Computed values

As measured, unstrained LaAlO3 (R-3c) has a band gap of 5.6 eV (single crystal, optical measurement).
Task: estimate the HSE06 result for cubic LaAlO3 (-1% equibiaxial strain in (001)).
Answer: calculated direct band gap 4.886 eV

In experiments on unstrained AlSb (F-43m), the band gap is 1.6 eV (300 K).
Task: estimate the GW (G₀W₀@PBE) result for AlSb (F-43m) (+3% uniaxial strain along [001]).
Answer: calculated band gap 1.56 eV